DFT results

At the LDA level, Sr₂OTe (P4/nmm, #129) shows a computed smallest direct gap of 1.760 eV.

Measurements on Sn2TiO4 (P42/mbc) find an optical gap of 1.5 eV (roughly, the onset of the photovoltage, at an unstated temperature, by surface photovoltage spectroscopy, on a powder). At the AM05 level, Sn₂TiO₄ (P4₂/mbc, #135) (-1.5% strain applied along the [110] axis) shows a computed smallest direct gap of 1.064 eV.

According to r2SCAN, InAl₅P₆ (C222, #21) (-2.25% biaxial strain parallel to (001), zero out-of-plane strain) has a computed smallest direct gap of 1.946 eV.

At the DD-r2SCANH level, CsTl₂TaSe₄ (I4̄2m, #121) shows a computed smallest direct gap of 3.414 eV.

According to GW (G0W0@r2SCAN), Cd₄Zn₂S₃Te₃ (Cm, #8) has a computed smallest direct gap of 1.152 eV.

According to mBJ, SrLaBiZrO₆ (R3, #146) has a computed smallest direct gap of 4.254 eV.

According to LC-ωPBE, Ti₂RuNiBi₂ (I4̄2d, #122) (in the Zr₂RuNiBi₂ lattice) has a computed smallest direct gap of 4.363 eV, a shear modulus (Hill average) of 50.18 GPa, a Young's modulus (Hill average) of 129.8 GPa, an elastic constant C11 of 188.9 GPa, an elastic constant C12 of 61.13 GPa and an elastic constant C13 of 62.60 GPa.

According to LDA, SrO₂ (I4/mmm, #139) has a computed smallest direct gap of 2.578 eV.

According to HSE06, SnTiSe4 (P-42c) (at 1.5 GPa) (remark: doubtful) has a computed smallest direct gap of 1.008 eV.

At the r2SCAN+D3(BJ) level, NaLiTa₂S₄ (P3̄m1, #164) shows a computed smallest direct gap of 1.735 eV.

At the WC level, PbTaNO₂ (P4mm, #99) (in the CaTaNO₂ lattice) shows a computed smallest direct gap of 1.609 eV.

According to r2SCAN, AgCu₂PTe₄ (I4̄2m, #121) (remark: doubtful: the gap is so narrow that the bands may be crossed or inverted) has a computed smallest direct gap of 0.125 eV.

According to r2SCANh, ZnHfO3 (R-3) has a computed smallest direct gap of 5.893 eV.

At the HSE06+D3(BJ) level, C₂H₃AuClN (P2₁/m, #11) shows a computed smallest direct gap of 4.623 eV and a median energy of the optical transitions of 9.469 eV.

Experiment gives unstrained ZnSnSb2 (chalcopyrite, I-42d) a band gap of 0.4 eV (298 K). At the HSE06 level, chalcopyrite ZnSnSb₂ (-3% biaxial strain parallel to (110), zero out-of-plane strain) shows a computed smallest direct gap of 0.701 eV, an energy relative to the unstrained cell of 21.87 meV/atom and a mean in-plane stress, positive in tension of -3.929 GPa.

Experimentally, unstrained Sr3V2O8 (R-3m) has an optical gap of 3.75 eV (powder, diffuse reflectance edge). According to DD-PBE0, Sr₃V₂O₈ (R3̄m, #166) (+2% biaxial strain parallel to (101̄0)) has a computed smallest direct gap of 6.423 eV.

According to PBEsol, SrCu2GeS4 (P3221) (+3% uniaxial strain along [11-20]) has a computed smallest direct gap of 1.018 eV.

At the mTASK level, C16H8F6O6S2 (P-1) (at 1.5 GPa) shows a computed smallest direct gap of 2.458 eV.

According to r2SCAN+D3(BJ), BCl3 (P63/m) (at 8 GPa) has a computed smallest direct gap of 4.545 eV.

As measured, unstrained SnS2 (P-3m1) has a smallest direct gap of 2.88 eV (optical measurement). According to r2SCAN, SnS₂ (R3̄m, #166) (uniaxial strain ∥ [11̄00]: +2.4%, transverse dimensions constant) has a computed smallest direct gap of 1.731 eV.

According to r2SCAN, LaGaN₂ (P3₁21, #152) (-2.4% strain applied along the [0001] axis) has a computed smallest direct gap of 3.235 eV.

At the PBEsol level, Hf₂FePtSb₂ (I4̄2d, #122) (+1.2% biaxial strain parallel to (001)) shows a computed smallest direct gap of 1.124 eV.

According to B1WC, SrTiIrAl (F-43m) has a computed smallest direct gap of 1.462 eV, a shear modulus (Hill average) of 15.69 GPa, a Young's modulus (Hill average) of 45.16 GPa, an elastic constant C11 of 189.4 GPa, an elastic constant C12 of 91.52 GPa and an elastic constant C44 of 5.49 GPa.

At the LDA level, C₁₈H₄F₄N₄S₄ (P1̄, #2) (at 4.5 GPa) shows a computed smallest direct gap of 1.272 eV.